First-principles data

| Compound | Space group | Case | Method | Remark | Result | experimental value |
|---|---|---|---|---|---|---|
| orthorhombic Mg₃Mn₂FePt₆ | Cmmm, orthorhombic | - | MACE-MPA-0 (machine-learned potential) | not the ground state | formation energy from the elements -0.59 eV atom⁻¹ | - |
| GaAl6N3As4 | R3m | on the lattice of GaAl6N3P4 | DFT (PBEsol) | - | density of states N(E) averaged over approximately EF ± 0.4 eV 0.119 states/eV per atom | - |
| B2 RuAl | Pm-3m | - | DFT (r2SCAN) | - | unit-cell parameter a 2.982 Å; ρ_calc 8.015 g cm⁻³; ⟨dNN⟩ 2.583 Å; mean nearest-neighbour (NN) distance of aluminum for a coordination number of 8 2.583 Å | a = 2.992 Å (quoted from Fleischer et al.), density 7.87 g/cm³ (CsCl type (B2), theoretical density) |
| rhombohedral Si₂S₃ | R3̄m, rhombohedral | - | DFT-LDA | - | atomic volume 16.5 Å^3/atom | - |
| monoclinic silicon(IV) oxide | C2, monoclinic | - | r²SCAN+D4 | - | relative permittivity εr (electronic contribution, averaged over directions) 1.976; long-wavelength index of refraction (isotropic average) 1.406 | SiO2 (amorphous): electronic permittivity 2.15 (high-frequency dielectric constant), refractive index 1.46 (infrared) |
| tetragonal HfNbInAl | P4mm, tetragonal | - | DFT-LDA | - | density of states N(E) averaged over approximately EF ± 0.2 eV 0.484 states/eV per atom; average electron speed at the Fermi level 4.086 10⁵ m/s | - |
| scheelite-type LuVO4 | I41/a | - | DFT (r2SCAN) | - | total (electronic + ionic) dielectric constant 15.9 | - |
| Bi2SSeTe | P21/m | - | PET-OMat-S+D3(BJ) (machine-learned potential) | - | shear modulus (VRH average) 16.16 GPa; E_Hill 41.27 GPa; ν_VRH 0.277 | - |
| tetragonal CuScTe₂ | I4̄2d, tetragonal | - | DFT (r2SCAN) | - | atomic volume 30.4 Å^3/atom | - |
| W2AlRh | Pmm2 | - | r²SCAN+SOC | - | atomic volume 15.0 Å^3/atom | - |
| tetragonal MgLa₂N₂ | I4/mmm, tetragonal | - | WC | - | calculated bandgap energy 0.00 eV | - |
| tetragonal YSc₂Rh₃ | P4/mmm, tetragonal | - | DFT (r2SCAN) | - | atomic volume 17.6 Å^3/atom | - |
| cubic CaCu₂In | Fm3̄m, cubic | - | DFT (PBEsol) | without LO-TO splitting | maximum zone-center phonon frequency (no LO-TO splitting) 233 cm-1 | - |
| monoclinic Al₂HF₅ | C2, monoclinic | - | DFT (r2SCAN) | - | ρ_calc 2.991 g cm⁻³; ⟨dNN⟩ 1.766 Å; unit-cell parameter a 8.273 Å; lattice parameter b 4.880 Å; c lattice constant 5.026 Å; β (conventional cell) 124.9 degrees | - |
| rhombohedral Nb₂AgC | R3̄m, rhombohedral | - | hybrid DFT (HSE06) | - | calculated bandgap energy 0.00 eV | - |
| trigonal Cd₆S₅Te | P3m1, trigonal | - | DFT (r2SCAN) | - | softest optical mode frequency at q = 0 (negative if unstable) 20.46 cm-1; κl,avg (300 K) 4.708 W/m·K; in-plane (⊥ c) lattice thermal conductivity at 300 K 5.494 W/m·K; κl,avg (300 K, no isotope scattering) 4.849 W/m·K | - |